Simulation summary

When MgZn$_2$SSe$_2$ in I$\bar{4}$m2 is calculated with GGA-PBE, the electron band mass is 0.15 m_e.
When w-boron nitride in P6$_3$mc (-1.6% equibiaxial strain in (11$\bar{2}$0)) is calculated with GFN1-xTB (tight binding), the electron band mass is 0.88 m_e.
We ran GGA-PBEsol on Ti$_2$Ga in P6$_3$/mmc (-1.5% equibiaxial strain in (0001)) and found that its product of resistivity and electron mean free path along the c direction is 6.926 10⁻¹⁶ Ω m², its E$_{strained}$ − E$_{unstrained}$ is 6.580 meV/atom and its average of the two in-plane principal stresses (tension taken as positive) is -4.935 GPa.
When rock-salt CaTe in Fm-3m (+2% biaxial strain in the (001) plane, other dimensions held) is calculated with GW (G0W0 from PBE), the theoretical minimum vertical band gap is 4.011 eV.
When hexagonal niobium diboride (pressure: 4 GPa) is calculated with LDA (VWN)+SOC, the D(E) averaged from about 0.2 eV below to about 0.2 eV above E$_F$ is 0.337 states/eV per atom and the average Fermi velocity is 8.311 10⁵ m/s.
We ran PBE+D3 on GaAlN2 in P4/mmm (+2.4% biaxial strain in the (001) plane) and found that its V/N is 9 Å3/atom.
When wurtzite cadmium telluride in P6$_3$mc is calculated with GGA-PBE, the V/N is 36 Å3/atom. In the lab, CdTe (F-43m) shows a volume of 34.01 Å³/atom (diffraction).
When GaBP$_2$ in P3m1 is calculated with MS2, the V/N is 16 Å3/atom.
When AlPb in P4/mmm is calculated with GGA-PBE (remark: doubtful), the D(E) averaged from about 0.4 eV below to about 0.4 eV above E$_F$ is 0.552 states/eV per atom.
We ran BLYP on Pd$_2$AuInSn in P3m1 and found that its enthalpy of formation is -0.3 eV per atom.
When rhombohedral antimony in R$\bar{3}$m is calculated with GGA-PBEsol, the lattice constant a is 4.320 angstrom, the c-axis lattice parameter is 11.07 angstrom, the crystal density is 6.780 g/cm^3, the average nearest-neighbor distance is 2.926 angstrom, the shortest Sb–neighbor distance in the first coordination shell is 2.926 angstrom and the largest Sb–ligand distance in the first coordination shell is 3.300 angstrom. In experiments on it, a = 4.308, c = 11.274 Å and the density is 6.68 g/cm³ (grey, 293 K).
When LiCuO$_2$ in C2/m is calculated with optB88-vdW, the V/N is 10 Å3/atom.